Computed values

## MnCo in No. 221
PET-OMat-S (machine-learned potential) results
volume per atom: 11.6 Å³ per atom

## α-AlF3 in No. 167
PET-OMat-S (machine-learned potential) results
volume per atom: 11.6 Å³ per atom
experimental value: volume 10.92 Å³/atom (diffraction)